Calculated properties

Au2AgZn in Pm, no. 6 by PET-OMAD-S (machine-learned potential) => lowest q = 0 optical phonon frequency ν_opt (minus sign if imaginary) 26.41 cm^-1
TaMo2 in P4/mmm, no. 123 by PBEsol => atomic volume 16 Å^3/atom
Bi3AlSe6 in R3m, no. 160 by r2SCAN+D3(BJ) => lowest q = 0 optical phonon frequency ν_opt (minus sign if imaginary) 15.97 cm^-1
Ba2Br5 in Ibam, -0.75% biaxial strain in the (001) plane by r²SCAN (remark: without LO-TO splitting) => top zone-centre optical mode 149 cm^-1
delafossite CuInO2 in R-3m, no. 166, uniaxially strained by +1.5% along [11-20], zero transverse strain by PBEsol => lowest q = 0 optical phonon frequency ν_opt (minus sign if imaginary) 125.0 cm^-1
CaNb2O6 in C2/m, no. 12, +1% (001) biaxial strain by MACE-MPA-0 (machine-learned potential) => atomic volume 15 Å^3/atom; vs expt.: unstrained CaNb2O6 (Pbcn): volume = 12.41 Å³/atom (diffraction)
MnP-type WP in Pnma, +4.5% biaxial strain in the (001) plane by PBEsol => atomic volume 15 Å^3/atom; vs expt.: unstrained WP (Pnma): volume = 14.39 Å³/atom (diffraction)
Ca2Cu2BiAs in P-6m2, no. 187 by PBEsol => D(E) averaged from about 0.2 eV below to about 0.2 eV above EF 0.182 states/eV per atom, Voigt–Reuss–Hill shear modulus 34.24 GPa, modulus of elasticity (Hill average) 85.88 GPa, stiffness matrix element C11 137.8 GPa, stiffness matrix element C12 60.18 GPa, stiffness matrix element C13 28.65 GPa
MgGa2GeN4 in Pm by PBEsol => hole effective mass (harmonic mean over directions) 1.248 m0, Voigt–Reuss–Hill shear modulus 91.76 GPa, modulus of elasticity (Hill average) 233.1 GPa, Poisson's ratio (Hill) 0.270, polycrystalline longitudinal sound velocity 7.458 km s⁻¹
Rb2VCl3F in Immm by r2SCAN+D3(BJ) (remark: not the ground state) => hole effective mass (harmonic mean over directions) 2.526 m0, max. atomic spin moment ms 2.397 μB
Ba2Rh in Fm-3m, no. 225 by optPBE-vdW => atomic volume 36 Å^3/atom
B2AsSb in R3m by PBEsol => Voigt–Reuss–Hill shear modulus 100.1 GPa, modulus of elasticity (Hill average) 234.6 GPa, stiffness matrix element C11 259.8 GPa, stiffness matrix element C12 51.87 GPa, stiffness matrix element C13 40.62 GPa
InNbF6 in Fm-3m, no. 225 by r²SCAN (remark: doubtful) => electron band mass 7.47 m0
CoNi3Mn2 in P3m1 by LAK => theoretical bandgap 0.0 eV
HgPb2Sn2Te5 in Imm2, no. 44 by r²SCAN (remark: without LO-TO splitting) => top zone-centre optical mode 116 cm^-1
NiAs-type MgSe in P6_3/mmc, no. 194 by r²SCAN => lattice parameter a 3.846 Å, lattice parameter c 6.416 Å, theoretical density 4.173 g/cm³, average distance from each atom to its closest neighbor 2.739 Å; vs expt.: MgSe (rock salt, Fm-3m): density = 4.21 g/cm³